Calculated properties

crystal	space group	system	theory	remark	result	expt.
ZnSn2CdO4	Pmm2, orthorhombic	under 9 GPa	DFT-r2SCAN	-	density of states within about 0.2 eV of the Fermi level 0.100 states/eV per atom	-
AgMn	Pm-3m, cubic	-	DFT-PBE	not the ground state	density of states within about 0.2 eV of the Fermi level 0.569 states/eV per atom; mean Fermi velocity 6.437 10⁵ m/s; spin polarisation near the Fermi level -43.51 %; largest spin moment on one atom 4.140 μB	-
hexagonal HfB2	-	-	DFT-PBEsol	-	density of states within about 0.2 eV of the Fermi level 0.098 states/eV per atom; shear modulus (Hill average) 257.5 GPa; Young's modulus (Hill average) 584.0 GPa; elastic constant C11 626.8 GPa; elastic constant C12 67.28 GPa; elastic constant C13 133.6 GPa	shear modulus 228 GPa, Young's modulus 581 GPa (polycrystal, 97.2% dense, micro-indentation at 3 N)
Ta2TiC3	Immm	-	WC	-	density of states within about 0.2 eV of the Fermi level 0.310 states/eV per atom	-
1T-CrSe2	-	-	rVV10	-	density of states within about 0.2 eV of the Fermi level 0.595 states/eV per atom; mean Fermi velocity 3.676 10⁵ m/s; spin polarisation near the Fermi level 66.86 %; largest spin moment on one atom 2.417 μB	-
CsCl-type AlNi	-	-	DFT-PBE	-	density of states within about 0.2 eV of the Fermi level 0.423 states/eV per atom; mean Fermi velocity 6.947 10⁵ m/s; shear modulus (Hill average) 72.16 GPa; Young's modulus (Hill average) 188.2 GPa; elastic constant C11 205.9 GPa; elastic constant C12 136.8 GPa	shear modulus 70 GPa (single crystal, aggregate average of measured single-crystal constants), Young's modulus 206 GPa (B2), C11 211.5 GPa (single crystal), C12 143 GPa (B2, single crystal, 298 K)
BiAlPd2V4	Cm, monoclinic	at the lattice parameters of Mn4Pd2AlBi	DFT-PBEsol	-	density of states within about 0.2 eV of the Fermi level 1.074 states/eV per atom; spin polarisation near the Fermi level -11.33 %; largest spin moment on one atom 0.423 μB	-
Pb2ScKO6	Amm2, orthorhombic	-	LAK	doubtful	density of states within about 0.2 eV of the Fermi level 0.027 states/eV per atom	-
Co6NbTi	P-6m2, hexagonal	+1.5% shear deformation between [0001] and [1-100]	revTPSS	-	density of states within about 0.2 eV of the Fermi level 0.938 states/eV per atom; largest spin moment on one atom 0.001 μB	-
AlAg6Sb	Pmm2, orthorhombic	-	DFT (LDA)	-	density of states within about 0.2 eV of the Fermi level 0.249 states/eV per atom	-
FeNiB	Fmmm	-	RPBE	-	density of states within about 0.2 eV of the Fermi level 0.751 states/eV per atom; spin polarisation near the Fermi level -17.48 %; largest spin moment on one atom 1.867 μB	-
Sn6In2CuAu	C2, monoclinic	-	PBE+rVV10L	doubtful	density of states within about 0.2 eV of the Fermi level 0.406 states/eV per atom	-
NiPtSmSi2	I4mm, tetragonal	-	DFT-PBEsol	-	density of states within about 0.2 eV of the Fermi level 1.961 states/eV per atom; spin polarisation near the Fermi level 79.66 %; largest spin moment on one atom 5.320 μB	-
PtCoFe2	R3m, rhombohedral	-	DFT-r2SCAN	-	density of states within about 0.2 eV of the Fermi level 0.534 states/eV per atom; mean Fermi velocity 4.600 10⁵ m/s; spin polarisation near the Fermi level -43.25 %; largest spin moment on one atom 3.044 μB	-
Ni4SiGe3	Pm, monoclinic	ε_biax = +2% in the (001) plane	TPSS	-	density of states within about 0.2 eV of the Fermi level 0.284 states/eV per atom	-
Sn3Ge2Si	P3m1, trigonal	-	WC	-	density of states within about 0.2 eV of the Fermi level 0.150 states/eV per atom	-
AuTe2I	Pmma, orthorhombic	+4.5% shear deformation between [010] and [100]	r2SCAN+rVV10	doubtful	density of states within about 0.2 eV of the Fermi level 0.103 states/eV per atom	-
PtCeSi2	Cmcm, orthorhombic	-	DFT (LDA)	-	density of states within about 0.2 eV of the Fermi level 1.472 states/eV per atom; spin polarisation near the Fermi level 28.31 %; largest spin moment on one atom 0.167 μB	ordered moment 0.45 μB (CeNiGe2-type orthorhombic, powder, for Ce, 0.3 K, neutron diffraction)
simple cubic Bi	Pm-3m	-	DFT-PBE	-	density of states within about 0.2 eV of the Fermi level 0.589 states/eV per atom; mean Fermi velocity 15.93 10⁵ m/s	-
TiTaO4	Cmmm	-	DFT-r2SCAN	-	density of states within about 0.2 eV of the Fermi level 0.460 states/eV per atom; spin polarisation near the Fermi level 74.66 %; largest spin moment on one atom 0.568 μB	-
MgAgY	P-62m, hexagonal	at the lattice parameters of YAgGe	DFT-PBEsol	-	density of states within about 0.2 eV of the Fermi level 0.921 states/eV per atom	-
Al3Zr3Sc2	Amm2, orthorhombic	-	DFT-PBE	-	density of states within about 0.2 eV of the Fermi level 0.876 states/eV per atom	-
TiTa	Cmmm	-1.2% uniaxial strain along [100]	PBEsol+SOC	-	density of states within about 0.2 eV of the Fermi level 1.744 states/eV per atom; mean Fermi velocity 3.366 10⁵ m/s	-
Co3RuSi4	R3, rhombohedral	ε_biax = +1% in the (0001) plane	DFT (LDA)	-	density of states within about 0.2 eV of the Fermi level 0.719 states/eV per atom; spin polarisation near the Fermi level -11.89 %; largest spin moment on one atom 0.097 μB	-